ZnP4O11 (P21/c): theory against experiment

### Volume
| source | value | notes |
|---|---|---|
| r²SCAN | 12.96 Å³/atom | calculated |
| measured | 12.82 Å³/atom | diffraction |